Cs5Fe3O6 [I-42d] by PBE+U → unit cell dimension a 8.653 Å, c-axis lattice parameter 18.01 Å
YLuO3 [P3m1], -1% equibiaxial strain in (0001) by PBEsol → mean atomic volume 13 A^3/atom
1T-SnSe2 [P-3m1] by rev-vdW-DF2 → mean atomic volume 27 A^3/atom [expt.: volume 25.64 Å³/atom (diffraction)]
Al4GaYN6 [Cm], +0.5% equibiaxial strain in (001) by PBE0@PBE → calculated minimum direct energy gap 4.709 eV
Ga4In4SSe7 [Pm] by rev-vdW-DF2 → unit cell dimension a 6.754 Å, unit cell dimension b 3.890 Å, c-axis lattice parameter 16.37 Å, theoretical density 5.108 g/cm^3, mean nearest-neighbor separation 2.527 Å, angle between the a and c axes of the conventional cell 90.04 °
CdHgSb [F-43m] by PET-OMat-S (machine-learned potential) → minimum optical phonon frequency ω_min at the Γ point (imaginary modes negative) 64.04 cm^-1
CdEuGeSe4 [Ama2] by PBE+U → maximum atom-resolved spin moment 6.740 μB
CuCoSb6 [Pmn21] by PBE+D3(BJ) → calculated energy band gap 0.0 eV
rutile HfO2 [P42/mnm] by PW91 → calculated energy band gap 3.9 eV [expt.: HfO2 (monoclinic, P21/c): band gap 5.8 eV]
body-centered cubic Nb, +2% biaxial strain in (001), no Poisson relaxation by r2SCAN → near-Fermi-level density of states (DOS, window half-width ≈ 0.2 eV) 1.520 states/eV per atom, Fermi-surface average of v_F 5.555 10⁵ m/s, ⟨σ_∥⟩ (tension positive) 7.215 GPa
MoTa3 [P2/m] by PBE → calculated energy band gap 0.0 eV
Ga3InSe3S [P3m1], at 6 gigapascals by HSE06@PBE → calculated minimum direct energy gap 1.531 eV
In4C2Ge [R3m], at 8 gigapascals by LDA → mean atomic volume 18 A^3/atom
GaN [F-43m], same cell size and shape as FeN by r2SCAN → calculated minimum direct energy gap 3.474 eV [expt.: unstrained GaN (wurtzite, P63mc): band gap 3.4 eV (at Γ)]
Pt5Ba [P6/mmm], +1% biaxial strain in (11-20), no Poisson relaxation by PET-MAD-S 1.6 (machine-learned potential) → strain-induced change in total energy 4.517 meV per atom, ⟨σ_∥⟩ (tension positive) 3.678 GPa
PbTiBa2O6 [P4/mmm], at 10 gigapascals by PBE → relative change in volume ΔV/V_0 -6.543 %